Calculated properties

formula, symmetry, system, functional, remark, result, measured
NbVO5, "P4/nmm, No. 129", +2% uniaxial deformation along [001], evGW@r2SCAN, -, calculated smallest direct gap 4.116 eV, -
GaS, Pnnm, -, DFT (PBEsol), -, calculated smallest direct gap 2.158 eV, "GaS (phase not stated): smallest direct gap 3.05 eV (single crystal, 77 K)"
InGaS3, "P61, No. 169", -, HSE06 hybrid DFT, -, calculated smallest direct gap 3.271 eV, band gap 2.73 eV (imaging spectroscopic ellipsometry)
SiN2, "Pa-3, No. 205", "[001] axis strained by +2.4%, remaining dimensions unchanged", HSE12, -, calculated smallest direct gap 7.681 eV, -
YbLa2O4I, P4/mmm, -, HSE06 hybrid DFT, 4f levels left out, calculated smallest direct gap 3.929 eV, -
C48H26N20, P-1, at 4.5 GPa, HISS, doubtful: the gap is so narrow that the bands may be crossed or inverted, calculated smallest direct gap 0.245 eV, -
ramsdellite titania, -, +1.5% uniaxial deformation along [010], HSE06 hybrid DFT, -, "calculated smallest direct gap 4.224 eV; hole mass (harmonic mean over directions) 1.566 m_e; energy relative to the unstrained cell 2.799 meV/atom; uniaxial stress, positive in tension 5.208 GPa", "unstrained TiO2 (anatase, I41/amd): smallest direct gap 3.98 eV (experiment quoted from earlier work), hole mass 0.8 m_e (298 K)"
Be2Zn2STe3, "Pmm2, No. 25", pressurized to 2 GPa, PBEsol+U, -, calculated smallest direct gap 1.463 eV, -
B4 magnesium selenide, -, -2.25% uniaxial deformation along [11-20], WC, -, calculated smallest direct gap 2.568 eV, "unstrained MgSe (zinc blende, F-43m): band gap 4.05 eV (300 K)"
La2Mo4O15, "P21/c, No. 14", under biaxial strain of +0.5% in the (001) plane, optB88-vdW, -, calculated smallest direct gap 3.250 eV, -
TlGaF6, "R-3, No. 148", in the InGaF6 lattice, HSE06 hybrid DFT, -, calculated smallest direct gap 5.028 eV, -
ordered Sn0.5Ge0.5O2, "Cmmm, No. 65", -, GW (G0W0 from HSE06), -, calculated smallest direct gap 3.750 eV, -
LaYIn2O6, "P4/mmm, No. 123", -, HSE06 hybrid DFT, -, calculated smallest direct gap 4.113 eV, -
tungsten oxide tetrafluoride (WOF4), "C2/c, No. 15", -, DFT (PBEsol), -, calculated smallest direct gap 4.518 eV, -
Ca2SeF2, "P-3m1, No. 164", in the Ca2SF2 lattice, TASK, -, calculated smallest direct gap 5.136 eV, -
Ag2GeS3, Cmc21, "-3.6% uniaxial strain along [010], other dimensions held", LC-ωPBE, -, calculated smallest direct gap 6.964 eV, "unstrained Ag2GeS3 (Cmc21): smallest direct gap 2.13 eV (powder, UV-vis diffuse reflectance)"